{"formula": "silver copper sulfide", "sg": "Pnma, no. 62", "case": "P atom occupying a S lattice site (P_S), with 25% phosphorus", "xc": "PBEsol", "theoretical gap between filled and empty levels [eV]": 0.000}
{"formula": "ScInO3", "sg": "R-3, no. 148", "xc": "PBEsol", "volume [Å³/atom]": 12.1}
{"formula": "smithsonite (ZnCO3)", "sg": "R-3c", "xc": "LDA", "remark": "doubtful: it includes the strain energy of another functional's geometry", "formation energy [eV/atom]": -1.71, "measured": "formation enthalpy -812.78 kJ/mol (298.15 K)"}
{"formula": "Si7CGe6", "sg": "P1, no. 1", "case": "neutral missing Si atom (v_Si) (site 5 of 7), cell size N_atoms = 28", "xc": "LDA", "remark": "doubtful: the result may have an error that comes from the set-up or the analysis", "mean outward shift of the defect site's first shell of neighbours [Å]": 0.290}
{"formula": "molybdenum", "xc": "EAM (force field)", "volume [Å³/atom]": 15.6, "measured": "volume 15.57 Å³/atom (diffraction)"}
{"formula": "Mg2ZnO3", "sg": "Immm, no. 71", "case": "(001) facet, d_slab = 18.2 Å", "xc": "PBE", "ionization potential [eV]": 4.39}
{"formula": "BaAg2As2", "sg": "I4/mmm", "case": "(100) surface, 6.7 Å film", "xc": "PBE", "work function [eV]": 3.22}
{"formula": "rock-salt TiC", "sg": "Fm-3m", "case": "N substituting for C, 1 in 16", "xc": "PBEsol", "substitution energy [eV]": -2.42}
{"formula": "Hf5ScFeSb2", "sg": "Amm2, no. 38", "xc": "PBEsol", "volume [Å³/atom]": 20.1}
{"formula": "NbVO5", "sg": "Pnma, no. 62", "case": "Sn atom occupying a vanadium lattice site (Sn_V), 1 in every 4 substituted", "xc": "r2SCAN", "remark": "doubtful", "net spin moment of the cell [μB]": 0.037, "largest spin moment on one atom [μB]": 0.073}
{"formula": "HfPtGe2", "sg": "Pmn2_1, no. 31", "case": "(100) facet, d_slab = 3.8 Å", "xc": "AM05", "ionization potential [eV]": 3.98}
{"formula": "Li2TaNbO6", "sg": "C2", "xc": "revPBE", "remark": "doubtful", "electron effective mass [m_e]": 5.77}